Calculated properties

Q: What does DFT-PBEsol give for HfZrTi<sub>2</sub>O<sub>8</sub> in Cm (under biaxial strain of -1.6% in the (001) plane)?
A: The CBM effective mass is 0.92 m₀.

Task: estimate the r2SCAN-L result for fluorite-type SiO2 in Fm-3m.
Answer: cell volume per atom 7.8 Å³/atom
Measurements on SiO2 (P3221) find a volume of 12.56 Å³/atom (diffraction).